* hexagonal Nb6AlSiC4 [P-6m2]: PBEsol C33 358.1 GPa, C44 171.7 GPa
* orthorhombic ordered Hf0.25Ti0.75O2 [Cmmm], uniaxial ε_[010] = +1.5%, ε⊥ = 0: HSEsol calculated Eg (direct) 3.554 eV
* W2SeTe3, sheet, +3% uniaxial strain in its plane, at right angles to a shortest lattice vector, other dimensions held: PBE mean nearest-neighbour distance 2.653 Å, geometric thickness (center to center of the outermost atoms) 3.663 Å, minimum first-shell distance around Se 2.569 Å, longest center-to-vertex distance in the Se coordination polyhedron 2.573 Å
* cubic yttria [Ia-3], under 12 GPa: PBEsol cell volume per atom 14 A^3/atom; vs observed: Y2O3 (Ia-3) at ambient pressure: volume = 14.91 Å³/atom (diffraction)
* monoclinic ordered Si0.375Ge0.625 [Cm], +1.5% equibiaxial strain in (001): PET-OMat-S (machine-learned potential) cell volume per atom 23 A^3/atom
* Sn2VSe6, isolated sheet, +0.75% in-plane biaxial strain: r²SCAN electronic density of states near the Fermi level (within about 0.2 eV) 0.380 states/eV per atom, spin polarization around the Fermi energy 72.40 %, highest spin moment of any atom 1.347 μB
* GaAl2BN4 [Pm], at 12 GPa: HSE06@PBE calculated Eg (direct) 4.931 eV
* hexagonal MnFeGe [P63/mmc], -1% equibiaxial strain in (0001): LDA electronic density of states near the Fermi level (within about 0.2 eV) 0.777 states/eV per atom, spin polarization around the Fermi energy 2.65 %, highest spin moment of any atom 1.988 μB, strain energy 4.185 meV atom⁻¹, average in-plane stress (tensile positive) -5.840 GPa